Within PBEsol+D3(BJ), the (010) surface of InGaSb2 (space group Cm) (11.4 Å film) (remark: doubtful: it includes the strain energy of another functional's geometry) is found to have a surface energy σ of 0.80 J m⁻².

In3AlNi2Co2 (space group I4mm) was studied in PET-OMat-S (machine-learned potential), where its shear modulus (VRH average) equals 35.61 GPa, its Young's modulus E in the Hill approximation equals 97.71 GPa, its highest Gamma-point phonon wavenumber of the calculated cell equals 255.8 cm^-1, its ΔE_mix vs. P4/mmm CoNiIn2 and P4/mmm CoNiAl2 equals 46.82 meV per atom, its Poisson's ratio (Voigt–Reuss–Hill average) equals 0.372 and its polycrystalline longitudinal sound velocity equals 4.501 km/s.

MnP-type palladium monosilicide (space group Pnma) was studied in PET-OMat-S (machine-learned potential), where its volume equals 15.1 Å3/atom. In experiments on PdSi (Pnma), the volume is 14.65 Å³/atom (diffraction).

Within DFT-LDA, a nanosheet of ordered MoS1.5Se0.5 (space group C2/m) (number of layers: 1) is found to have a cleaving energy of 0.32 J m⁻².

a (110)-oriented zinc-blende Si0.5Ge0.5 surface (3.9 Å thick hydrogen-passivated film) was studied in PBE0@PBE, where its theoretical minimum direct band gap equals 3.541 eV.

The (100) surface of Re3Ir (space group I4/mmm) (3.9 Å film) was studied in DFT (PBEsol), where its E_vac − E_F equals 4.85 eV.

The (10-10) surface of NaHg2 (space group P6/mmm) (17.9 Å film) was studied in revPBE, where its surface energy σ equals 0.71 J m⁻².

A nanosheet of α-germanium selenide (number of layers: 1) was studied in r2SCAN+rVV10 (remark: doubtful: it includes the strain energy of another functional's geometry), where its enthalpy of formation equals -0.08 eV/atom.

Within DFT (PBEsol), Zn3V (space group Pm-3m) is found to have a cell parameter a of 3.766 Å. Experimentally, it has a = 3.848 Å (diffraction).

BiZnCu6 (space group P-6m2) was studied in DFT (PBEsol), where its cell parameter a equals 5.487 Å, its c-axis length equals 4.179 Å, its density ρ equals 9.993 g/cc, its average nearest-neighbour interatomic distance equals 2.552 Å and its mean nearest-neighbour (NN) distance of zinc for a coordination number of 12 equals 2.682 Å.

ZnMgSSe (space group P3m1) was studied in HSEsol, where its theoretical bandgap energy equals 3.02 eV.

C14 YMg2 was studied in r2SCAN meta-GGA, where its cell parameter a equals 6.043 Å and its c-axis length equals 9.855 Å. In experiments on it, a = 6.037 Å (MgZn2 type).